HgBe3Te4 [I-42m] by r²SCAN+rVV10 -> net spin moment 0.00 μB/atom
aluminium arsenate [P2/c] by r²SCAN+rVV10 -> bulk modulus B 252 GPa [expt.: AlAsO4 (low-quartz type, P3121): bulk modulus = 36 GPa (single crystal, single-crystal X-ray diffraction in diamond-anvil cell)]
TaPd24Cu2Zn10Al11 [P-3m1] by DFT (r2SCAN) -> bulk modulus B 167 GPa
CsSc4SnO2Te2 [P4/mmm] by DFT (r2SCAN) -> calculated VBM–CBM gap 0.00 eV